Computed values

| Compound | Symmetry | Case | Theory | Remark | Result | lab value |
|---|---|---|---|---|---|---|
| tetragonal In2GaAs3 | #119 | neutral Ga vacancy, pure-element reservoirs, 30-atom supercell | rev-vdW-DF2 | doubtful: it includes the strain energy of another functional's geometry | energy of formation 2.6 eV | - |
| monoclinic BiSbTe3 | #8 | freestanding sheet, 2L | LDA | doubtful | conduction band minimum below the vacuum level 4.1 eV | - |
| orthorhombic ordered In0.5Ga0.5P0.5As0.5 | #21 | neutral P on the As site, -2.4% biaxial strain in the (110) plane of the ordered structure, 32-atom supercell | PBE | - | mean outward NN displacement Δr around the defect -0.063 angstrom; maximum host-atom displacement 0.063 angstrom | - |
| monoclinic ordered Mg0.125Cd0.125Zn0.75O | #8 | - | PBEsol | - | ρ_calc 5.522 g/cm3; mean nearest-neighbour (NN) spacing 1.982 angstrom; a-axis length 10.56 angstrom; length of lattice vector b 6.568 angstrom; c 7.751 angstrom; cell angle beta (conventional cell) 132.7 degrees | - |
| 4H-tin(IV) selenide | - | freestanding sheet, layer number N = 1 | PBE+D3(BJ) | - | valence band maximum below the vacuum level 6.0 eV | - |
| tetragonal SnC (tin carbide) | #119 | at a (001) biaxial strain of -1.5% | PBEsol | - | a-axis length 3.502 angstrom; c 5.125 angstrom | - |
| beta-gallium(II) sulfide | - | freestanding sheet, 4L | r2SCAN+D3(BJ) | - | calculated band gap 2.1 eV | GaS (2H hexagonal, P63/mmc): band gap 2.7 eV (few layers, 5 layers, spectroscopic imaging ellipsometry) |
| tetragonal YScInN3 | #107 | (1 1 0)-oriented surface, t_film = 7.0 Å | PBEsol | - | surface formation energy 1.0 J/m² | - |
| monoclinic GeSi2N4 | #11 | Se at the N position (site 3 of 4), 1 in every 16 substituted | PBEsol | - | a-axis length 7.645 angstrom; length of lattice vector b 2.963 angstrom; c 7.980 angstrom; mean dopant-site bond length (CN = 3) 2.407 angstrom; volume change per atom 1.773 % | - |
| HfC | P63/mmc | (0001) surface, 7.0 Å film | WC | - | calculated band gap 0.7 eV | - |
| cubic CuAl3 | #221 | (1 1 1)-oriented surface, t_film = 4.5 Å | SevenNet-0 (machine-learned potential) | - | surface formation energy 0.7 J/m² | - |
| wurtzite ZnS | P63mc | (10-10) surface, 9.8 Å film | PBE+D3 | - | valence band maximum below the vacuum level 5.9 eV | ZnS (phase not stated): ionisation energy 7.6 eV |
| tetragonal NiCuAl2 | #123 | Au at the Cu position, 25% Au-doped | LDA | doubtful: the average over energy may be far from the value at the Fermi level itself, and can even change the other way | density of states within about 0.4 eV of the Fermi energy 0.251 states/eV per atom | - |
| tetragonal LaCuOSe (lanthanum copper oxyselenide) | #129 | (1 0 0)-oriented surface, t_film = 8.0 Å | HSE06 | - | calculated band gap 2.4 eV | bulk LaCuOSe (P4/nmm): band gap 2.8 eV (powder, diffuse reflectance absorption edge) |
| trigonal PtSeTe | #164 | (11-20)-oriented surface, t_film = 7.8 Å | optB86b-vdW | - | E_vac − EF 5.1 eV | - |
| Co5AgPd | P21/m | - | r2SCAN+rVV10 | doubtful: it includes the strain energy of another functional's geometry | mixing energy relative to Co5Pd2 and Co5Ag2 in the R-3m structure 6.152 meV atom⁻¹ | - |
| orthorhombic ordered GeS0.5Se0.5 | #26 | freestanding sheet, layer number N = 1 | LDA | - | conduction band minimum below the vacuum level 3.7 eV | - |
| rhombohedral Sr2N (strontium subnitride) | #166 | B at the N position, 25% B-doped | PBE | - | density of states within about 0.4 eV of the Fermi energy 0.680 states/eV per atom | - |
| beta-Si3N4 | P63/m | (0001) surface, 7.2 Å film | r2SCAN | doubtful: it includes the strain energy of another functional's geometry | surface formation energy 3.1 J/m² | Si3N4 (phase not stated): mean surface energy 1.8 J/m² (powder, clean, not oxidised) |
| Ni2Cu5 | C2/m | (100) surface, 4.1 Å film | r2SCAN | - | E_vac − EF 4.5 eV | - |
| fcc lanthanum | #225 | (0 0 1)-oriented surface, t_film = 10.3 Å | r2SCAN | - | mean nearest-neighbour (NN) spacing 3.635 angstrom; film thickness t from the outermost nuclear positions 7.582 angstrom; shortest interatomic contact 3.635 angstrom | - |
| hexagonal TaWTe4 | #187 | neutral Te vacancy (next to 3 Ta), pure-element reservoirs, 24-atom supercell | MACE-MPA-0 (machine-learned potential) | doubtful: it includes the strain energy of another functional's geometry | energy of formation 2.3 eV | - |
| trigonal In6As3SbP2 | #157 | (10-10)-oriented surface, t_film = 12.9 Å | PBEsol | - | mean nearest-neighbour (NN) spacing 2.579 angstrom; film thickness t from the outermost nuclear positions 11.32 angstrom; shortest interatomic contact 2.490 angstrom | - |
| orthorhombic ordered Hf0.5Ti0.5TaO4 | #35 | - | PBE | - | cell volume per atom 12 Å3/atom | - |
| rhombohedral As2Se3 (arsenic(III) selenide) | #166 | freestanding sheet, layer number N = 1 | LDA | - | cleavage energy Ecl 0.3 J/m² | - |
| 4H-SiC | P63mc | - | HSE06@PBE | - | calculated min. direct gap 4.425 eV | SiC (3C, F-43m): smallest direct gap 6.0 eV (298 K) |
| orthorhombic ordered Sn0.5Ge0.25Si0.25O2 | #35 | neutral O vacancy (site 1 of 4), 24-atom supercell | PBEsol | - | maximum host-atom displacement 0.587 angstrom | - |
| Na5Cl3Br2 | C2/m | - | PBEsol | - | calculated band gap 4.5 eV | - |
| 4H-germanium | - | (0001)-oriented surface, H-passivated thin film, t = 13.3 Å | PBEsol | - | E_surf with the bulk solid and H2 molecules as reference states 0.194 J/m² | - |
| tetragonal Ba4BiSb | #107 | (1 0 0)-oriented surface, t_film = 5.3 Å | PBE | - | calculated band gap 0.0 eV | - |
| orthorhombic platinum silicide | - | (1 0 0)-oriented surface, t_film = 5.7 Å | PBE | - | mean nearest-neighbour (NN) spacing 2.386 angstrom; film thickness t from the outermost nuclear positions 4.624 angstrom; shortest interatomic contact 2.369 angstrom | - |
| monoclinic TiVP2Te6 | #5 | freestanding sheet, layer number N = 1 | rVV10 | - | E_vac − EF 4.6 eV | - |